γ-Ca2GeO4: calculated and measured properties

Volume. Calculations give 14.28 Å³/atom with r2SCAN+rVV10, 14.5 Å³/atom with PBE0, 14.52 Å³/atom with hybrid DFT (HSE06), 14.27 Å³/atom with r2SCAN0, 14.36 Å³/atom with r2SCANh, 14.44 Å³/atom with r2SCAN+U and 14.44 Å³/atom with DFT (r2SCAN). Measurements give 14.46 Å³/atom (295 K, diffraction).

Density. Calculations give 3.6 g/cm³ with r2SCAN0, 3.55 g/cm³ with PBE0, 3.54 g/cm³ with hybrid DFT (HSE06), 3.6 g/cm³ with r2SCAN+rVV10, 3.56 g/cm³ with r2SCAN+U, 3.58 g/cm³ with r2SCANh and 3.56 g/cm³ with DFT (r2SCAN). Measurements give 3.53 g/cm³ (γ, olivine type).